Computed values

| crystal | symmetry | method | atomic volume [Å^3/atom] | measured |
|---|---|---|---|---|
| Tl₂TeO₃ | P2₁/c | DFT (r2SCAN) | 21.5 | Tl2TeO3 (Pban): volume 20.07 Å³/atom (diffraction) |
| Li2Ta7C6N2 | C2/m | DFT (r2SCAN) | 11.4 | - |